Computed values

At the PET-OMAD-S (machine-learned potential) level, SrCaCu4Al6 (P6/mmm) shows a bulk modulus K of 78 GPa.

At the hybrid DFT (HSE06) level, Cd2HgZn2S5 (010) (Cm, No. 8) (film thickness 4.0 Å) shows an average nearest-neighbour interatomic distance of 2.341 angstrom, a z_max − z_min of the slab's atomic positions of 2.817 angstrom and a smallest interatomic separation of 2.255 angstrom.

At the DFT (PBEsol) level, Sr2CuGaO3S (100) (P4/nmm, No. 129) (film thickness 7.7 Å) shows an electron affinity (EA) of 3.28 eV.

At the hybrid DFT (HSE06) level, CoSBr (C2/m, No. 12) shows a calculated band gap of 1.98 eV.

At the r2SCAN+D3(BJ) level, a neutral silver-on-molybdenum antisite defect in Nb3Mo3AgAl (R3, No. 146) (periodic cell with 32 atoms) shows a DOS within ~0.4 eV of EF of 0.851 states/eV per atom.

At the hybrid DFT (HSE06) level, ordered Cd0.8Zn0.2Te (100) (I-4, No. 82) (film thickness 10.1 Å) shows an ionisation energy of 5.60 eV.

At the MVS level, MnRh2Al (110) (Fm-3m, No. 225) (film thickness 4.2 Å) shows an E_vac − EF of 4.66 eV.

At the DFT (r2SCAN) level, Fe substituting for Al (next to 6 Al and 6 Co) in Co2Al5 (P63/mmc) (1 in 20) shows a unit-cell parameter a of 7.592 angstrom, a c-axis lattice parameter of 7.525 angstrom, a mean dopant-site bond length (CN = 12) of 2.528 angstrom and a relative variation of the volume per atom of -0.474 %.

At the DFT (r2SCAN) level, BaSF (C2/m, No. 12) shows a ΔHf of -2.96 eV/atom.

At the DFT (PBEsol) level, Ga2GeBi (I-42d, No. 122) shows a ΔHf of 0.10 eV/atom.

At the DFT (r2SCAN) level, Nb substituting for Sn in AgInSnTe4 (I-4) (1 in 5) shows a unit-cell parameter a of 6.305 angstrom, a c-axis lattice parameter of 12.39 angstrom, a mean dopant-site bond length (CN = 4) of 2.671 angstrom and a relative variation of the volume per atom of -0.106 %.

According to DFT (PBEsol), the (110) surface of MgMnRhPt (F-43m) (6.5 Å film) has a net spin moment of 1.06 μB per atom.

According to DFT (r2SCAN), S substituting for As (site 2 of 2) in In7As4Sb3 (R3) (1 in 8) has a calculated gap between the highest occupied and lowest unoccupied levels of 0.000 eV.

According to MACE-MPA-0 (machine-learned potential), Ti3InO (Cmcm, No. 63) has a Debye temperature (elastic) of 412.3 K.

At the hybrid DFT (HSE06) level, Ti2RhSi2 (100) (P4/mbm, No. 127) (film thickness 12.2 Å) shows a calculated band gap of 0.00 eV.

At the r2SCAN+D3(BJ) level, a sheet of As2Se3 (C2/m) (2 layers) shows an ionisation energy of 5.24 eV.

At the DFT (PBEsol) level, the neutral barium vacancy (site 2 of 2) in Ba2SrPbSe4 (P2/m, No. 10) (pure-element reservoirs, 32-atom supercell) (remark: doubtful) shows a ΔEf of 6.57 eV.

At the DFT (PBEsol) level, N substituting for C in LaRu2Zn2C (P4/mmm) (1 in 4) shows a substitutional energy of -0.79 eV.

According to rVV10, a two-dimensional crystal of NiS6F2 (C2/m, No. 12) (thickness 1 layer) (remark: not the ground state) has a cleaving energy of 0.45 J m⁻².

As measured, undoped Cu2ZnSiSe4 (orthorhombic, wurtzite-derived, Pmn21) has a band gap of 2.2 eV. At the DSH level, a carbon atom occupying a silicon lattice site in wurtzite-stannite Cu2ZnSiSe4 (substitution level 1/4) shows a calculated largest energy gap near the Fermi level of 1.815 eV and a calculated gap between the highest occupied and lowest unoccupied levels of 1.815 eV.

According to hybrid DFT (HSE06), the (010) surface of CsCl2 (C2/m) (7.1 Å film) has a calculated band gap of 2.23 eV.

At the DFT (r2SCAN) level, a neutral ruthenium-on-rhodium antisite defect in Ru2Rh (P-3m1, No. 164) (periodic cell with 54 atoms) shows an average outward relaxation of the first-neighbor shell around the defect of -0.015 angstrom and a maximum displacement of a host atom from its unrelaxed position of 0.017 angstrom.

At the r2SCAN+rVV10 level, Ti2MnIn (110) (P4/mmm, No. 123) (film thickness 8.5 Å) shows an E_vac − EF of 4.62 eV.

At the PET-MAD-S 1.6 (machine-learned potential) level, a neutral interstitial hydrogen atom in K2NbRuO6 (Fm-3m, No. 225) (pure-element reservoirs, 40-atom supercell) shows a ΔEf of -0.38 eV.

When UNI (P4/nmm) is measured, the volume is 24.43 Å³/atom (diffraction). According to BEEF-vdW, UNI (P4/nmm, No. 129) has a mean atomic volume of 25.8 Å³/atom.

At the PET-OMat-S (machine-learned potential) level, NiAuIn2 (10-10) (P-3m1, No. 164) (film thickness 10.8 Å) shows a specific surface energy of 0.61 J m⁻².

According to MGGAC, Sc4Pd2Ag (0001) (R-3m, No. 166) (film thickness 14.8 Å) has a calculated band gap of 0.00 eV.

According to DFT (PBEsol), Ga4BAs4Sb (R3m) has a bulk modulus K of 70 GPa.

According to DFT (PBEsol), Co2Pt2Cu (010) (Imm2, No. 44) (film thickness 3.6 Å) has a specific surface energy of 2.19 J m⁻².

According to DFT (r2SCAN), a (11-20) surface slab of GdB2 (≈8 Å thick, Gd → Sc substitution at the outermost Gd sites) has a DOS within ~0.2 eV of EF of 0.365 states/eV per atom, a spin polarisation near the Fermi level of -32.55 % and a largest local magnetic moment (spin contribution) of 7.122 μ_B.

According to DFT (PBEsol), AgP3O8 (110) (C2/m, No. 12) (film thickness 4.1 Å) has a calculated band gap of 3.11 eV.

At the DFT (PBEsol) level, a phosphorus atom occupying a tin lattice site in IrSnSe (P21/c, No. 14) (substitution level 1/12) shows a substitutional energy of 0.73 eV.